Pd$_5$Pt (P$\bar{6}$2m, no. 189) was studied in r2SCAN-L, where its theoretical band gap E$_g$ equals 0.00 eV.
BaZnCd$_6$ (P4/mmm, no. 123) ((110)-plane biaxial strain: +1%) was studied in HSE, where its average DOS within approximately ±0.2 eV of the Fermi level equals 0.438 states/eV per atom, its total energy per atom referenced to zero strain equals 1.195 meV/atom and its average in-plane stress (σ$_{xx}$ + σ$_{yy}$)/2 (tensile > 0) equals 0.736 GPa.
Mg$_2$MnBr$_6$ (R$\bar{3}$, no. 148) was studied in rev-vdW-DF2, where its theoretical band gap E$_g$ equals 1.97 eV.
In experiments on AlN (P63mc), the volume is 10.43 Å³/atom (diffraction). Within PET-OMAD-S (machine-learned potential), wurtzite AlN (P63mc) is found to have a volume of 10.5 A^3/atom.
Within BEEF-vdW, CoIr$_3$Ge$_2$ (P$\bar{6}$m2, no. 187) (cell parameters taken from PtIr$_3$Ge$_2$) is found to have an average DOS within approximately ±0.2 eV of the Fermi level of 0.715 states/eV per atom.
Within GGA-PBEsol, AgCd$_2$AlSe$_4$ (P1, no. 1) (P1-ordered, unlike-pair fraction 54%) is found to have a formation energy per atom of -0.51 eV/atom.
IrCoSi4 (R-3m) was studied in r²SCAN, where its average DOS within approximately ±0.4 eV of the Fermi level equals 0.319 states/eV per atom.
Mg$_5$Sc$_3$ (Cmmm, no. 65) was studied in PET-OMAD-S (machine-learned potential), where its volume equals 22.5 A^3/atom.
SrAgTeCl (P4/nmm, no. 129) was studied in GGA-PBEsol, where its effective mass of electrons equals 0.21 m_0.
manganese molybdate (P4/nbm, no. 125) was studied in GGA-PBEsol (remark: not the ground state), where its largest local magnetic moment (spin contribution) equals 4.381 μ_B and its median optical transition energy equals 3.938 eV.
Within BLYP, LaMn$_2$Si$_2$C (P4/mmm, no. 123) (spin-unpolarized) is found to have a theoretical band gap E$_g$ of 0.00 eV.
Sc$_2$SbS (Pmmn, no. 59) was studied in r²SCAN, where its volume equals 21.9 A^3/atom.
Within r²SCAN, Ir$_4$CuPd$_3$ (Fmm2, no. 42) is found to have a mass density of 16.79 g/cc, a mean nearest-neighbour distance of 2.683 Å, an a-axis length of 5.433 Å, a b lattice parameter of 8.804 Å, a unit-cell edge length c of 9.527 Å and a Pd-site bond length averaged over the 12 nearest neighbours of 2.724 Å.
BaSr$_2$Sc$_2$O$_6$ (I4/mmm, no. 139) was studied in GW (G₀W₀@r2SCAN), where its theoretical smallest valence-to-conduction band gap at the same k-point equals 3.289 eV.
Within HSE, AuAsS$_4$ (C2/c, no. 15) is found to have a theoretical band gap E$_g$ of 1.73 eV.
MgPb4SSe4 (I4/m) was studied in SG4, where its volume equals 26.2 A^3/atom.
Ba$_2$TlPCl$_2$ (P$\bar{6}$m2, no. 187) ((0001)-plane biaxial strain: +4.5%) was studied in GGA-PBEsol, where its volume equals 35.3 A^3/atom.
Within v2-sregTM, Fe5Si (P-3m1) (-0.5% biaxial strain in the (0001) plane) is found to have an average DOS within approximately ±0.2 eV of the Fermi level of 0.740 states/eV per atom, a spin polarisation in the vicinity of the Fermi level of -21.15 % and a largest local magnetic moment (spin contribution) of 2.330 μ_B.
Within GGA-PBEsol, TiNbAlC (P$\bar{3}$m1, no. 164) (P$\bar{3}$m1-ordered, unlike-pair fraction 17%) is found to have a theoretical band gap E$_g$ of 0.00 eV.
Within PET-OMat-S+D3(BJ) (machine-learned potential), C$_4$H$_{12}$F$_4$O$_2$Se$_2$Sn$_2$ (P$\bar{1}$, no. 2) (P = 0.5 GPa) is found to have a volume of 11.5 A^3/atom.
In3Al5PAs7 (R3m) was studied in MACE-MPA-0 (machine-learned potential), where its softest optical mode frequency at q = 0 (negative if unstable) equals 26.60 cm-1.
Within rVV10, C$_7$H$_4$Br$_2$O (P2$_1$/m, no. 11) (under biaxial strain of +3% in the (010) plane, other dimensions fixed) is found to have a theoretical smallest valence-to-conduction band gap at the same k-point of 2.114 eV.
Fe$_2$CoAlC (P4/mmm, no. 123) was studied in GGA-PBEsol (remark: without LO-TO splitting), where its highest-frequency Γ mode without LO–TO splitting equals 719 cm-1.
Mg$_3$Hg$_3$S$_4$Te$_2$ (P3m1, no. 156) was studied in MACE-MPA-0 (machine-learned potential), where its bulk modulus B$_0$ equals 43 GPa.